* spinel CdAl2Se4: DFT-LDA average volume per atom 22 Å³ per atom; vs measured: CdAl2Se4 (I-4): volume = 25.20 Å³/atom (diffraction)
* In (I-43d), -1% biaxial strain in the (001) plane: GGA-PBEsol average volume per atom 26 Å³ per atom; vs measured: unstrained In (I4/mmm): volume = 26.14 Å³/atom (diffraction)
* potassium lead zinc arsenide K2PbZnAs2 (P-6m2), on the lattice of K2HgZnAs2: r²SCAN (remark: doubtful) DOS within ~0.2 eV of E_F 0.282 states/eV per atom
* intermetallic Ag3In4 (I4/mmm), +1.5% uniaxial strain along [001], other dimensions held: r²SCAN mean NN distance 3.022 angstrom, minimum distance from In to its nearest neighbors 2.975 angstrom, distance from indium to the furthest atom in its first coordination sphere 3.406 angstrom
* ordered GeS0.375Se0.25Te0.375 (C2/m), at 3 GPa: r²SCAN lattice constant a 26.01 angstrom, b lattice parameter 3.957 angstrom, c lattice constant 6.821 angstrom, calculated density 5.788 g/cc, mean NN distance 2.693 angstrom, minimum distance from Te to its nearest neighbors 2.854 angstrom
* ordered In0.8Al0.2As0.2Sb0.8 (P4mm): DFT-LDA computed energy band gap 0.0 eV
* IrCo (R-3m), +3.6% uniaxial strain along [11-20]: PET-OMat-S (machine-learned potential) average volume per atom 13 Å³ per atom
* gallium phosphide GaP (R-3m), +2.4% biaxial strain in the (0001) plane: GGA-PBE average volume per atom 22 Å³ per atom; vs measured: unstrained GaP (F-43m): volume = 20.24 Å³/atom (diffraction)
* Sb2AlP2As (P3m1): GGA-PBEsol average volume per atom 28 Å³ per atom
* gallium yttrium nitride Ga2YN3 (Immm): r²SCAN average volume per atom 11 Å³ per atom
* copper gallium sulfide CuGaS2 (P6_3/mmc): MS2 (remark: doubtful: it includes the strain energy of another functional's geometry) ΔE_f -0.4 eV/atom
* lutetium scandium aluminum nitride LuSc2AlN4 (I-4m2): GGA-PBE (remark: doubtful: the gap is so narrow that the bands may be inverted) average electron effective mass 0.19 mₑ